First-principles data

| compound | symmetry | functional | calculated energy band gap [eV] | measured |
|---|---|---|---|---|
| BaLi2GeS4 | P-42c | DFT-HSE06 | 2.33 | BaLi2GeS4 (I-42m): band gap 3.66 eV (powder) |
| C7H5BrSe2 | P21 | DD-r2SCANH | 2.42 | - |